Relaxed structures from a DFT study of Rh on Al's site in Y3Al5O12 (Ia-3d)

They can include metastable forms and reference structures, such as a clean host or a free molecule. Learned potentials proposed many of the starting structures, and made any amorphous part.

A periodic cell (Al19O48RhY12, charge +3, atomic moments summing to 1 μB), relaxed in r2SCAN with forces of up to 0.25 eV/Å left:
80
Lattice="6.0052 6.0052 -6.0052 6.0052 6.0052 6.0052 6.0052 -6.0052 -6.0052" pbc="T T T"
O 11.634 0.628 -10.213
Al 10.51 0 -9.008
Al 9.015 2.995 -8.986
O 13.246 2.408 -8.642
O 9.387 1.205 -8.379
Al 12.008 3.009 -7.504
O 8.41 3.379 -7.208
O 7.769 -0.369 -6.603
O 6.605 -4.206 -6.385
O 11.422 1.764 -6.396
O 12.587 4.235 -6.342
Al 6 -5.984 -6
Al 9.011 -1.503 -6
Y 9.023 1.502 -6.013
Al 9.013 4.512 -5.995
Y 15.032 4.504 -5.997
Al 6.027 -0.05 -5.888
O 6.576 1.768 -5.674
O 10.223 -0.372 -5.405
O 7.808 5.66 -5.364
O 13.777 6.375 -5.412
O 8.435 -2.667 -4.774
O 14.416 2.625 -4.803
O 9.633 3.4 -4.765
Y 5.988 -3.012 -4.509
Y 12.065 2.87 -4.518
Al 6.004 2.995 -4.507
O 6.378 -0.645 -4.185
O 12.388 0.585 -4.228
O 11.681 5.361 -4.24
O 8.635 1.184 -3.651
O 15.391 4.801 -3.632
O 9.338 7.24 -3.641
O 4.791 2.401 -3.375
O 7.243 3.599 -3.37
O 13.211 8.365 -3.346
Al 8.983 -2.881 -2.956
Y 4.492 0 -3.005
Al 7.507 0.002 -3.005
Y 10.519 0.001 -3.002
Al 8.986 2.886 -3.05
Y 7.383 6.003 -3.001
Rh 10.508 6.006 -3.028
Y 13.636 6.005 -2.999
O 10.793 2.408 -2.653
O 13.213 3.644 -2.657
O 4.791 -2.401 -2.631
O 8.635 -1.18 -2.357
O 2.626 1.226 -2.417
O 9.356 4.777 -2.356
O 6.379 0.648 -1.823
O 5.627 5.376 -1.798
O 11.66 6.636 -1.777
Y 5.989 3.011 -1.5
Al 12.006 3.016 -1.51
Y 12.058 9.137 -1.487
O 8.438 2.671 -1.233
O 3.592 3.394 -1.239
O 9.63 8.618 -1.24
O 4.224 -0.351 -0.595
O 10.226 0.373 -0.602
O 7.806 6.351 -0.642
O 11.386 4.24 -0.389
Al 6.034 0.046 -0.123
Y 2.95 1.517 -0.134
Al 9.013 1.504 -0.008
Al 5.998 5.983 -0.007
Al 9.013 7.499 -0.015
Y 8.961 4.49 0.132
O 5.381 1.76 0.396
O 6.604 4.204 0.378
O 11.423 10.247 0.392
O 10.227 6.358 0.596
O 9.596 2.61 1.24
Al 6.001 2.99 1.51
O 8.631 4.779 2.417
O 4.786 3.597 2.651
Al 7.508 6.005 3.002
Al 9.016 9.015 2.98
O 6.382 5.418 4.227

A periodic cell (Al19O48RhY12, charge +3, atomic moments summing to 2.8 μB), relaxed in r2SCAN with forces of up to 0.38 eV/Å left:
80
Lattice="6.0052 6.0052 -6.0052 6.0052 6.0052 6.0052 6.0052 -6.0052 -6.0052" pbc="T T T"
O 11.626 0.628 -10.219
Al 10.511 0 -9.008
Al 9.017 2.998 -8.988
O 13.233 2.42 -8.636
O 9.397 1.213 -8.38
Al 11.998 3.013 -7.501
O 8.412 3.381 -7.208
O 7.776 -0.373 -6.594
O 6.6 -4.205 -6.388
O 11.415 1.771 -6.388
O 12.593 4.233 -6.348
Al 9.017 -1.504 -5.996
Y 9.021 1.502 -6.016
Al 9.01 4.515 -5.995
Y 15.03 4.507 -5.993
Al 6.033 -0.043 -5.889
O 6.575 1.769 -5.676
O 10.223 -0.37 -5.394
O 7.799 5.66 -5.376
O 13.789 6.382 -5.424
O 8.431 -2.663 -4.775
O 14.422 2.624 -4.802
O 9.633 3.409 -4.76
Y 5.99 -3.015 -4.506
Y 12.075 2.876 -4.516
Al 5.998 2.992 -4.51
O 6.377 -0.645 -4.186
O 12.386 0.59 -4.223
O 11.771 5.373 -4.214
O 8.635 1.186 -3.65
O 15.401 4.793 -3.629
O 9.261 7.215 -3.606
O 4.792 2.392 -3.374
O 7.236 3.591 -3.375
O 13.217 8.373 -3.347
Rh 10.507 5.999 -3.063
Al 8.974 -2.881 -2.961
Y 4.492 0 -3.004
Al 7.507 0.002 -3.006
Y 10.519 0.001 -3.002
Al 8.981 2.888 -3.045
Y 7.37 6.005 -2.996
Y 13.651 6.002 -2.994
O 10.789 2.421 -2.654
O 13.225 3.629 -2.652
O 4.788 -2.39 -2.631
O 8.635 -1.179 -2.359
O 2.629 1.221 -2.41
O 9.29 4.818 -2.384
O 6.379 0.648 -1.823
O 5.618 5.377 -1.788
O 11.711 6.587 -1.818
Y 5.993 3.014 -1.5
Al 12.007 3.017 -1.514
Y 12.062 9.132 -1.489
O 8.438 2.671 -1.233
O 3.6 3.387 -1.232
O 9.629 8.612 -1.246
O 4.23 -0.353 -0.582
O 10.229 0.373 -0.612
O 7.795 6.354 -0.626
O 11.383 4.247 -0.401
Al 6.045 0.039 -0.123
Y 2.947 1.515 -0.126
Al 12 0.018 0.005
Al 9.023 1.508 -0.013
Al 5.991 5.987 -0.002
Al 9.012 7.497 -0.016
Y 8.953 4.495 0.126
O 5.38 1.75 0.407
O 6.598 4.204 0.382
O 11.419 10.241 0.385
O 10.231 6.358 0.587
O 9.602 2.619 1.234
Al 6.001 2.986 1.513
O 8.632 4.782 2.411
O 4.78 3.585 2.65
Al 7.508 6.005 3.003
Al 9.022 9.011 2.984
O 6.381 5.413 4.224

A periodic cell (Al39O96RhY24), relaxed in r2SCAN:
160
Lattice="0 0 -12.0104 0 12.0104 0 12.0104 0 0" pbc="T T T"
Y 3.024 1.508 -12
Al 8.967 1.517 -12.007
Y 9.009 4.512 -12.007
O 5.401 1.792 -11.64
O 6.608 4.221 -11.639
O 0.62 7.776 -11.641
O 11.322 10.118 -11.638
O 7.776 0.369 -11.392
O 4.22 5.638 -11.408
O 10.225 6.384 -11.402
O 1.893 11.638 -11.322
O 9.606 2.631 -10.798
O 2.417 3.382 -10.784
O 8.402 8.637 -10.792
O 3.627 9.359 -10.796
Y 0.012 3.023 -10.502
Al 6.005 3.008 -10.507
Al 0.004 8.967 -10.494
Y 6.007 9 -10.508
O 0.371 5.4 -10.219
O 6.375 6.61 -10.222
O 5.627 11.401 -10.225
O 11.639 0.689 -10.118
O 3.383 1.227 -9.595
O 8.639 4.79 -9.612
O 2.634 7.218 -9.612
O 9.38 10.797 -9.606
O 7.219 2.399 -9.377
O 4.796 3.616 -9.372
O 10.796 8.384 -9.359
O 1.214 9.605 -9.38
Y 1.507 0.011 -8.988
Al 4.504 -0.001 -9.004
Al 3.011 3.01 -9
Al 9.006 3.002 -9.006
Al 1.505 6.004 -9.003
Y 4.506 6.006 -9.004
Al 7.506 6.004 -9.007
Y 10.508 6.004 -9
Al 3.005 9.005 -9.009
Al 9.009 9.005 -9.006
Y 7.499 12.006 -9.009
Al 10.494 12.007 -8.967
O 1.228 2.416 -8.628
O 10.792 3.608 -8.637
O 4.792 8.4 -8.635
O 7.221 9.611 -8.639
O 9.359 1.214 -8.384
O 2.639 4.796 -8.394
O 8.636 7.218 -8.399
O 3.373 10.792 -8.403
O 5.639 0.602 -7.792
O 6.375 5.401 -7.792
O 0.372 6.608 -7.79
O 11.641 11.391 -7.777
Al 0 3.007 -7.507
Y 6.007 3.006 -7.506
Y 0.004 9.008 -7.499
Al 6.007 9.006 -7.506
O 3.617 2.638 -7.215
O 8.4 3.375 -7.219
O 2.399 8.638 -7.221
O 9.612 9.377 -7.219
O 1.792 0.37 -6.611
O 10.222 5.636 -6.609
O 4.22 6.375 -6.61
O 7.79 11.638 -6.608
O 11.402 1.786 -6.384
O 0.603 4.219 -6.373
O 6.61 7.791 -6.375
O 5.401 10.222 -6.375
Al 0 0 -6.006
Al 6.005 0 -6.005
Al 3.008 1.504 -6.007
Y 9 1.503 -6.004
Y 3.006 4.505 -6.005
Al 9.007 4.504 -6.004
Al 0.001 6.005 -6.005
Al 6.006 6.005 -6.005
Al 3.005 7.506 -6.007
Y 9.005 7.506 -6.006
Y 3.01 10.507 -6.007
Al 9.003 10.506 -6.004
O 6.61 1.788 -5.636
O 5.401 4.219 -5.636
O 11.408 7.791 -5.638
O 0.609 10.225 -5.627
O 4.221 0.372 -5.403
O 7.792 5.635 -5.401
O 1.789 6.375 -5.401
O 10.219 11.64 -5.401
O 2.399 2.633 -4.792
O 9.613 3.372 -4.79
O 3.611 8.636 -4.792
O 8.394 9.372 -4.795
Al 6.004 3.004 -4.505
Y 12.007 3.002 -4.512
Al 0.001 9.004 -4.504
Y 6.005 9.005 -4.505
O 0.369 0.62 -4.235
O 11.639 5.403 -4.221
O 5.636 6.61 -4.22
O 6.372 11.408 -4.219
O 8.638 1.218 -3.608
O 3.375 4.792 -3.612
O 9.372 7.215 -3.617
O 2.652 10.796 -3.627
O 4.79 2.399 -3.373
O 7.219 3.611 -3.376
O 1.219 8.402 -3.374
O 10.784 9.594 -3.382
Al 1.517 0.004 -3.044
Y 4.512 0.004 -3.002
Al 7.507 0.001 -3.007
Al 3.002 3.005 -3.005
Al 9.006 3.005 -3.002
Y 1.504 6.006 -3.011
Al 4.505 6.007 -3.005
Y 7.506 6.004 -3.007
Al 10.507 6.007 -3.008
Al 3.005 9.009 -3.005
Al 9 9 -3.011
Y 10.503 12 -3.024
O 1.215 3.626 -2.651
O 10.797 2.405 -2.631
O 7.215 8.394 -2.639
O 4.792 9.612 -2.634
O 2.631 1.213 -2.405
O 9.377 4.792 -2.399
O 3.372 7.221 -2.399
O 8.628 10.784 -2.416
O 0.372 11.322 -1.892
O 6.384 0.609 -1.786
O 5.636 5.401 -1.789
O 11.641 6.61 -1.792
Y 6.004 3.011 -1.504
Al 12.007 3.044 -1.517
Al 6.007 9.003 -1.505
Y 11.999 8.987 -1.507
O 8.384 2.651 -1.215
O 3.609 3.374 -1.219
O 9.595 8.628 -1.227
O 2.405 9.38 -1.213
O 10.118 0.373 -0.689
O 1.787 5.627 -0.609
O 7.791 6.372 -0.603
O 4.235 11.641 -0.619
O 0.689 1.892 -0.373
O 11.391 4.234 -0.369
O 5.403 7.79 -0.372
O 6.61 10.219 -0.371
Rh 0 0 0
Al 6.006 0 0
Al 3.007 4.504 -0.001
Al 0 6.005 0
Al 6.005 6.005 0
Y 3.002 7.499 -0.004
Al 9.004 7.506 0.001
Al 3.044 10.494 -0.004
Y 8.987 10.502 -0.012

A periodic cell (Al39O96RhY24, charge +2, atomic moments summing to 1.9 μB), relaxed in r2SCAN:
160
Lattice="0 0 -12.0104 0 12.0104 0 12.0104 0 0" pbc="T T T"
Y 3.094 1.536 -11.991
Al 8.965 1.534 -11.98
Al 3 4.514 -12.007
Y 8.997 4.516 -12.006
O 5.404 1.792 -11.64
O 6.618 4.219 -11.642
O 0.6 7.792 -11.646
O 11.4 10.192 -11.635
O 7.792 0.364 -11.412
O 4.217 5.637 -11.402
O 10.23 6.371 -11.409
O 1.819 11.634 -11.4
O 9.645 2.625 -10.787
O 2.387 3.373 -10.798
O 8.401 8.635 -10.806
O 3.611 9.377 -10.8
Al 6.013 3.012 -10.505
Y 0.02 3.094 -10.475
Al 0.03 8.964 -10.476
Y 6.002 8.991 -10.501
O 11.636 0.61 -10.192
O 0.371 5.404 -10.219
O 6.375 6.611 -10.224
O 5.64 11.409 -10.229
O 3.373 1.212 -9.624
O 8.644 4.786 -9.615
O 2.626 7.23 -9.616
O 9.386 10.787 -9.644
O 7.231 2.394 -9.386
O 4.788 3.603 -9.38
O 10.8 8.4 -9.377
O 1.224 9.644 -9.386
Al 4.515 0.003 -9.011
Al 3.01 3.01 -9.001
Al 9.009 3.006 -9.001
Al 1.506 6.013 -8.998
Y 4.507 6.008 -9.001
Al 7.506 6 -9.009
Y 10.502 6.009 -8.99
Al 3.01 9.008 -9.004
Al 9.005 9.001 -9.009
Y 7.494 12.005 -8.997
Al 10.476 11.98 -8.964
Y 1.536 0.019 -8.917
O 1.213 2.387 -8.638
O 10.807 3.61 -8.635
O 4.79 8.409 -8.639
O 7.225 9.615 -8.644
O 9.377 1.211 -8.4
O 2.631 4.788 -8.407
O 8.639 7.22 -8.409
O 3.375 10.806 -8.401
O 5.638 0.608 -7.794
O 6.376 5.395 -7.793
O 0.368 6.618 -7.792
O 11.646 11.411 -7.792
Al 0.004 3 -7.496
Y 6.008 3.009 -7.504
Y 0.005 8.997 -7.494
Al 6.011 9.009 -7.506
O 3.604 2.63 -7.222
O 8.41 3.371 -7.221
O 2.396 8.643 -7.225
O 9.617 9.385 -7.231
O 1.792 0.37 -6.607
O 10.224 5.635 -6.61
O 4.218 6.376 -6.615
O 7.792 11.642 -6.618
O 11.409 1.781 -6.372
O 0.609 4.217 -6.374
O 6.615 7.793 -6.376
O 5.4 10.224 -6.375
Al 0 0 -6.005
Al 6.005 0 -6.005
Al 3.013 1.505 -5.998
Y 8.991 1.509 -6.009
Y 3.01 4.506 -6.003
Al 9.009 4.505 -6
Al 0 6.005 -6.005
Al 6.005 6.005 -6.005
Al 3.002 7.505 -6.01
Y 9.001 7.504 -6.007
Y 3.02 10.501 -6.002
Al 8.998 10.505 -6.013
O 6.611 1.786 -5.636
O 5.396 4.217 -5.635
O 11.402 7.793 -5.637
O 0.602 10.229 -5.639
O 4.219 0.368 -5.393
O 7.793 5.635 -5.396
O 1.787 6.375 -5.4
O 10.219 11.64 -5.404
O 2.394 2.625 -4.78
O 9.616 3.367 -4.786
O 3.601 8.639 -4.79
O 8.407 9.38 -4.788
Al 6 3.002 -4.505
Y 12.006 3.013 -4.517
Y 6.003 9.001 -4.507
Al 12.008 9.011 -4.515
O 0.364 0.599 -4.219
O 11.643 5.392 -4.219
O 5.636 6.615 -4.217
O 6.373 11.402 -4.217
O 8.636 1.204 -3.61
O 3.372 4.79 -3.602
O 9.38 7.222 -3.604
O 2.634 10.799 -3.611
O 4.786 2.395 -3.367
O 7.221 3.601 -3.372
O 1.204 8.4 -3.375
O 10.798 9.623 -3.373
Y 10.475 11.991 -3.094
Al 1.535 0.03 -3.046
Y 4.517 0.005 -3.013
Al 3.007 3.01 -3.002
Al 9.001 3.002 -3.006
Y 1.51 6.001 -3.02
Al 4.505 6.01 -3.002
Y 7.504 6.003 -3.01
Al 10.505 5.998 -3.013
Al 3.002 9.004 -3.01
Al 9.001 9 -3.01
Al 7.496 12.007 -3
O 10.787 2.366 -2.625
O 1.211 3.61 -2.634
O 7.223 8.407 -2.63
O 4.78 9.616 -2.625
O 2.625 1.223 -2.366
O 9.385 4.78 -2.394
O 3.367 7.224 -2.396
O 8.638 10.798 -2.387
O 6.371 0.602 -1.781
O 5.636 5.399 -1.787
O 11.64 6.606 -1.792
O 0.375 11.4 -1.819
Y 6.009 3.02 -1.51
Al 11.981 3.046 -1.535
Y 11.991 8.916 -1.536
Al 5.998 8.998 -1.506
O 8.4 2.633 -1.211
O 3.61 3.375 -1.205
O 9.624 8.638 -1.212
O 2.366 9.385 -1.223
O 10.192 0.376 -0.61
O 1.781 5.639 -0.602
O 7.794 6.373 -0.608
O 4.219 11.646 -0.599
O 0.611 1.819 -0.376
O 11.412 4.218 -0.365
O 5.393 7.791 -0.368
O 6.607 10.219 -0.371
Rh 0 0 0
Al 6.005 0 0
Al 0 6.005 0
Al 6.005 6.005 0
Y 3.014 7.494 -0.005
Al 9.011 7.496 -0.003
Al 3.047 10.476 -0.03
Y 8.917 10.474 -0.02

A periodic cell (Al39O96RhY24, charge -2, atomic moments summing to 2 μB), relaxed in r2SCAN:
160
Lattice="0 0 -12.0104 0 12.0104 0 12.0104 0 0" pbc="T T T"
Y 2.974 1.479 -11.992
Y 9.015 4.522 -12.005
Al 9 7.528 -12.005
Al 3.091 10.487 -11.99
O 5.395 1.793 -11.64
O 6.588 4.226 -11.633
O 0.674 7.741 -11.633
O 11.145 9.892 -11.602
O 4.218 5.636 -11.421
O 10.228 6.412 -11.393
O 7.74 0.378 -11.337
O 2.067 11.617 -11.179
O 9.558 2.629 -10.811
O 2.472 3.398 -10.753
O 8.39 8.637 -10.774
O 3.659 9.311 -10.794
Y 0.019 2.974 -10.532
Al 5.991 3.009 -10.506
Al 11.989 8.895 -10.481
Y 6.014 8.997 -10.511
O 0.37 5.395 -10.217
O 6.367 6.609 -10.22
O 5.597 11.387 -10.228
O 11.617 0.832 -9.945
O 8.63 4.796 -9.616
O 2.639 7.205 -9.603
O 9.38 10.806 -9.562
O 3.398 1.258 -9.54
O 7.205 2.408 -9.373
O 4.809 3.64 -9.358
O 1.2 9.559 -9.382
O 10.792 8.337 -9.303
Y 1.479 0.019 -9.038
Al 3.022 3.022 -8.989
Al 8.998 2.998 -9.013
Al 1.505 5.992 -9.002
Y 4.501 6.008 -9.006
Al 7.5 6.005 -9.008
Y 10.507 5.992 -8.997
Al 2.998 8.998 -9.013
Al 9.01 9.009 -9.002
Al 4.484 12.002 -9.001
Y 7.49 12.001 -9.014
Al 10.487 0.021 -8.921
O 1.258 2.471 -8.614
O 10.772 3.614 -8.641
O 4.791 8.39 -8.626
O 7.212 9.613 -8.632
O 9.311 1.217 -8.352
O 2.653 4.809 -8.371
O 8.621 7.215 -8.391
O 3.369 10.773 -8.397
O 5.636 0.59 -7.793
O 6.373 5.405 -7.79
O 0.377 6.588 -7.785
O 11.632 11.346 -7.75
Y 6.008 3.005 -7.509
Al 12.002 3.009 -7.527
Y 0.005 9.015 -7.489
Al 6.002 9.005 -7.504
O 3.64 2.652 -7.202
O 8.39 3.384 -7.219
O 2.395 8.63 -7.215
O 9.602 9.37 -7.208
O 1.793 0.371 -6.615
O 10.218 5.64 -6.611
O 4.221 6.374 -6.606
O 7.784 11.633 -6.592
O 11.387 1.783 -6.413
O 0.589 4.218 -6.375
O 6.6 7.786 -6.378
O 5.399 10.218 -6.371
Al 6.005 0 -6.006
Al 12.009 0.001 -6.008
Al 3.009 1.505 -6.02
Y 8.997 1.5 -5.996
Y 3.005 4.501 -6.003
Al 9.004 4.507 -6.009
Al -0.001 6.005 -6.006
Al 6.003 6.003 -6.007
Al 3.003 7.5 -6.006
Y 9.002 7.506 -6.011
Y 3.013 10.507 -6.019
Al 8.999 10.503 -5.996
O 6.609 1.791 -5.643
O 5.404 4.221 -5.637
O 11.42 7.791 -5.638
O 0.618 10.228 -5.599
O 4.226 0.378 -5.423
O 7.785 5.633 -5.411
O 1.79 6.367 -5.402
O 10.216 11.636 -5.399
O 2.408 2.638 -4.806
O 9.613 3.379 -4.798
O 3.62 8.621 -4.796
O 8.365 9.353 -4.817
Al 6.005 3.003 -4.511
Y 12.002 2.997 -4.521
Al 0.006 9 -4.483
Y 5.999 9.002 -4.505
O 0.378 0.674 -4.27
O 11.633 5.419 -4.227
O 5.633 6.6 -4.225
O 6.372 11.421 -4.22
O 2.708 10.793 -3.675
O 8.638 1.237 -3.62
O 3.384 4.792 -3.621
O 9.352 7.194 -3.646
O 4.796 2.395 -3.381
O 7.215 3.619 -3.39
O 1.237 8.391 -3.374
O 10.744 9.527 -3.401
Al 1.53 11.99 -3.116
Y 4.522 0.006 -2.996
Al 7.528 0.006 -3.011
Al 2.998 2.998 -3.013
Al 9.009 3.009 -3.001
Y 1.5 6.014 -3.014
Al 4.507 6.002 -3.007
Y 7.506 5.999 -3.01
Al 10.503 6.015 -3.012
Al 3.009 9.01 -3.002
Al 8.982 8.982 -3.028
Y 10.533 11.984 -2.976
O 1.217 3.659 -2.7
O 7.194 8.365 -2.658
O 10.806 2.45 -2.63
O 4.803 9.603 -2.641
O 2.629 1.2 -2.452
O 8.609 10.744 -2.484
O 9.37 4.803 -2.409
O 3.379 7.213 -2.398
O 0.409 11.145 -2.119
O 6.412 0.618 -1.783
O 5.64 5.399 -1.793
O 11.637 6.611 -1.795
Y 5.992 3.014 -1.503
Al 0.021 3.091 -1.523
Al 6.015 8.999 -1.508
Y 11.984 9.034 -1.478
O 9.527 8.609 -1.267
O 8.336 2.708 -1.218
O 3.614 3.37 -1.239
O 2.45 9.38 -1.205
O 9.892 0.409 -0.865
O 4.261 11.632 -0.665
O 1.783 5.598 -0.624
O 7.791 6.372 -0.591
O 0.833 2.067 -0.393
O 11.345 4.261 -0.379
O 5.419 7.784 -0.378
O 6.611 10.216 -0.374
Al 8.895 1.529 -0.021
Al 3.01 4.484 -0.009
Al 0.001 6.003 -0.002
Al 6.005 6.005 -0.001
Y 2.997 7.49 -0.009
Y 9.034 10.532 -0.028
Al 6.003 12.009 0.001
Rh 11.971 11.971 -0.041

A periodic cell (Al39O96RhY24, charge -1, atomic moments summing to 1 μB), relaxed in r2SCAN:
160
Lattice="0 0 -12.0104 0 12.0104 0 12.0104 0 0" pbc="T T T"
Y 2.988 1.496 -12.001
Y 9.016 4.511 -12.003
Al 9.001 7.513 -12.004
Al 3.051 10.495 -12.008
O 5.399 1.791 -11.64
O 6.602 4.222 -11.64
O 0.633 7.771 -11.641
O 11.288 10.077 -11.636
O 7.772 0.368 -11.379
O 4.219 5.639 -11.414
O 10.224 6.393 -11.397
O 1.929 11.627 -11.279
O 9.581 2.633 -10.796
O 2.435 3.389 -10.779
O 8.405 8.645 -10.783
O 3.637 9.349 -10.798
Y 0.015 3 -10.5
Al 5.998 3.01 -10.509
Y 6.009 9.008 -10.509
Al 12.006 8.959 -10.496
O 0.373 5.407 -10.219
O 6.375 6.615 -10.222
O 5.614 11.401 -10.227
O 11.622 0.848 -9.911
O 3.382 1.24 -9.583
O 8.633 4.795 -9.611
O 2.636 7.222 -9.612
O 9.388 10.815 -9.578
O 7.21 2.405 -9.378
O 4.8 3.629 -9.371
O 1.207 9.596 -9.38
O 10.796 8.378 -9.345
Y 1.478 0.035 -9.004
Al 4.491 0.001 -9.006
Al 3.018 3.024 -8.998
Al 9 3.004 -9.001
Al 1.507 6.006 -9.005
Y 4.506 6.014 -9.005
Al 7.505 6.011 -9.005
Y 10.509 6.002 -9.002
Al 3 9.013 -9.013
Al 9.014 9.014 -9
Y 7.493 12.007 -9.013
Al 10.484 0.027 -8.903
O 1.265 2.475 -8.606
O 10.78 3.62 -8.634
O 4.792 8.401 -8.633
O 7.22 9.616 -8.636
O 2.654 4.815 -8.387
O 8.634 7.222 -8.395
O 3.37 10.789 -8.403
O 9.307 1.219 -8.342
O 5.636 0.598 -7.795
O 6.373 5.406 -7.792
O 0.373 6.602 -7.79
O 11.63 11.349 -7.743
Y 6.008 3.006 -7.508
Al 12.007 3.012 -7.516
Y 0.005 9.021 -7.495
Al 6.007 9.008 -7.504
O 3.637 2.647 -7.212
O 8.39 3.386 -7.214
O 2.397 8.634 -7.221
O 9.604 9.374 -7.208
O 1.793 0.373 -6.62
O 10.221 5.639 -6.609
O 4.221 6.374 -6.609
O 7.785 11.632 -6.596
O 11.392 1.784 -6.406
O 0.595 4.22 -6.368
O 6.607 7.791 -6.376
O 5.399 10.222 -6.373
Al 0 0 -6.006
Al 6.005 0 -6.005
Al 3.011 1.506 -6.019
Y 8.997 1.504 -5.994
Y 3.002 4.505 -6.008
Al 9.006 4.508 -6.003
Al 0 6.005 -6.005
Al 6.005 6.005 -6.005
Al 3.004 7.502 -6.008
Y 9.008 7.506 -6.002
Y 3.013 10.507 -6.016
Al 9 10.505 -5.992
O 6.611 1.789 -5.638
O 5.403 4.22 -5.635
O 11.415 7.791 -5.643
O 0.618 10.227 -5.604
O 4.225 0.378 -5.415
O 7.789 5.636 -5.402
O 1.789 6.371 -5.402
O 10.217 11.638 -5.391
O 2.406 2.636 -4.803
O 9.614 3.376 -4.79
O 3.62 8.624 -4.797
O 8.374 9.363 -4.799
Al 6.004 3.002 -4.507
Y 12.006 2.99 -4.516
Al 0.003 8.998 -4.495
Y 6.002 9.004 -4.503
O 0.38 0.662 -4.268
O 11.637 5.409 -4.221
O 5.637 6.605 -4.22
O 6.374 11.412 -4.216
O 2.703 10.791 -3.669
O 8.64 1.222 -3.608
O 3.376 4.788 -3.615
O 9.357 7.196 -3.623
O 4.79 2.395 -3.375
O 7.218 3.61 -3.378
O 1.23 8.39 -3.377
O 10.745 9.536 -3.405
Al 1.526 11.984 -3.108
Y 4.518 0.004 -2.997
Al 7.52 0 -3.005
Al 2.996 2.996 -3.011
Al 9.01 2.998 -2.998
Y 1.501 6.009 -3.009
Al 4.505 6 -3.007
Y 7.504 5.997 -3.006
Al 10.504 6.005 -3.006
Al 3.011 9.007 -3.01
Al 8.992 8.987 -3.013
Y 10.532 11.976 -3.007
O 1.214 3.632 -2.666
O 10.803 2.415 -2.631
O 7.21 8.382 -2.64
O 4.8 9.605 -2.633
O 2.622 1.195 -2.433
O 9.374 4.789 -2.399
O 3.377 7.215 -2.4
O 8.629 10.77 -2.428
O 0.389 11.163 -2.1
O 6.396 0.61 -1.784
O 5.635 5.395 -1.789
O 11.638 6.604 -1.792
Y 6.001 3.003 -1.502
Al 0.004 3.052 -1.515
Al 6.013 9.001 -1.502
Y 11.995 9.011 -1.511
O 8.373 2.662 -1.213
O 3.605 3.365 -1.228
O 9.575 8.622 -1.232
O 2.429 9.377 -1.215
O 10.082 0.384 -0.732
O 1.786 5.618 -0.614
O 7.792 6.372 -0.597
O 4.238 11.642 -0.633
O 0.723 1.934 -0.375
O 11.377 4.24 -0.37
O 5.408 7.789 -0.371
O 6.611 10.219 -0.371
Rh 0 0 -0.001
Al 6.005 0 0
Al 8.959 1.516 -0.003
Al 3.01 4.497 -0.008
Al 0 6.005 0
Al 6.005 6.005 0
Y 2.995 7.5 -0.008
Y 9.022 10.514 -0.011
